Simulation summary

L10 NiCu, (100) plane strained biaxially by +3%
functional: PET-OMAD-S (machine-learned potential)
remark: without LO-TO splitting
top zone-centre optical mode: 257 cm^-1

indium niobium sulfide InNbS4 (R-3m, #166), external pressure of 20 GPa
functional: GGA-PBEsol
ρ: 5.999 g/cm³
average nearest-neighbor distance: 2.462 Å
shortest In–neighbor distance in the first coordination shell: 2.616 Å
longest In bond length in the first coordination shell: 2.616 Å
relative volume change: -21.65 %

BaSeO4 (F-43m, #216)
functional: SevenNet-0 (machine-learned potential)
cell volume per atom: 19 Å^3/atom
measured: BaSeO4 (Pnma): volume = 15.63 Å³/atom (293 K, diffraction)

lanthanum scandium lutetium oxide LaSc2LuO6 (R3, #146)
functional: GGA-PBEsol
minimum optical phonon frequency ω_min at the Γ point (imaginary modes negative): 111.8 cm^-1

zircon-type CeVO4
functional: r²SCAN
remark: doubtful
mean density of states in a window of roughly ±0.4 eV centred on E_F: 0.599 states/eV per atom
spin polarization near E_F: 91.85 %

ordered In0.75Ga0.25As (P-43m, #215), in the unit cell of In3GaSb4
functional: DFT-LDA
remark: doubtful
minimum optical phonon frequency ω_min at the Γ point (imaginary modes negative): 60.13 cm^-1

cobalt telluride CoTe (P6_3/mmc, #194)
functional: GGA-PBE
mean density of states in a window of roughly ±0.2 eV centred on E_F: 0.778 states/eV per atom

titanium vanadium oxide Ti3VO8 (Immm, #71), under uniaxial strain of +0.5% in the [010] direction
functional: GGA-PBE
remark: doubtful
mean density of states in a window of roughly ±0.4 eV centred on E_F: 0.281 states/eV per atom
spin polarization near E_F: 90.54 %

cuprite (Cu2O)
functional: DFT-LDA
length of lattice vector a: 4.182 Å
ρ: 6.499 g/cm³
average nearest-neighbor distance: 1.811 Å
measured: a = 4.27 Å, density = 6.14 g/cm³ (cuprite, from specific gravity)

Sn4GeS3Te2 (Cm, #8)
functional: PET-MAD-S 1.6 (machine-learned potential)
remark: doubtful: it relaxed to a cell whose proportions differ from the given one's by over 8%; without LO-TO splitting
top zone-centre optical mode: 241 cm^-1

cesium copper vanadium fluoride Cs2CuV3F12 (C2/m, #12)
functional: PBE+U
maximum atom-resolved spin moment: 2.040 μB

vanadium molybdenum chromium nitride VMo2CrN4 (P-6m2, #187)
functional: WC
mean density of states in a window of roughly ±0.2 eV centred on E_F: 0.463 states/eV per atom

strontium tin oxide SrSnO2 (P2_1/m, #11), shear strain of +2.25% between the [001] and [010] directions
functional: GGA-PBEsol
strain-induced change in total energy: 0.990 meV/atom
shearing stress (τ): 0.690 GPa
m_h* (harmonic average over directions): 2.958 m0

rocksalt PbTe
functional: GGA-PBE
cell volume per atom: 36 Å^3/atom
measured: volume = 29.18 Å³/atom (diffraction)

Si3Ge2Sn (Imm2, #44), (001) plane strained biaxially by +0.5%
functional: GGA-PBE
strain-induced change in total energy: 0.425 meV/atom
⟨σ_∥⟩ (tension positive): 0.616 GPa

AgIn intermetallic (R-3m, #166), (0001) plane strained biaxially by +2%
functional: DFT-LDA
remark: doubtful
average Fermi velocity: 11.65 10⁵ m/s